CoAl<sub>2</sub> (space group No. 123), Si<sub>Al</sub> center, substituted fraction x = 1/16; TM; density of states within about 0.4 eV of the Fermi energy: 0.463 states/eV per atom
Ni<sub>3</sub>GeSi<sub>2</sub> (space group No. 11), Ge<sub>Ni</sub><sup>0</sup> center (next to 2 Ge, 4 Ni and 4 Si), 24 atoms/cell; TM; density of states within about 0.4 eV of the Fermi energy: 0.367 states/eV per atom
Hf<sub>2</sub>Pt<sub>8</sub>AlNi<sub>5</sub> (space group No. 12), dopants close together; PBEsol; density of states within about 0.4 eV of the Fermi energy: 0.969 states/eV per atom; spin polarization around the Fermi energy: -7.35 %; cell spin magnetic moment: 1.24 μ_B; largest local magnetic moment (spin contribution): 0.240 μ_B
Co2FeSi (space group Fm-3m); PBEsol; density of states within about 0.4 eV of the Fermi energy: 1.128 states/eV per atom; spin polarization around the Fermi energy: -67.04 %; largest local magnetic moment (spin contribution): 2.667 μ_B [experimental value: ordered moment 2.6 μB (L2_1 full Heusler, for Fe, 300 K, XMCD at L2)]